Calculated properties

## rhombohedral antimony
DFT (PBE) results
volume: 31.8 Å³/atom
experiment: volume = 30.20 Å³/atom (diffraction)

## W2Mo2Se3Te5 (space group P3m1)
DFT-LDA results
computed direct band gap: 0.699 eV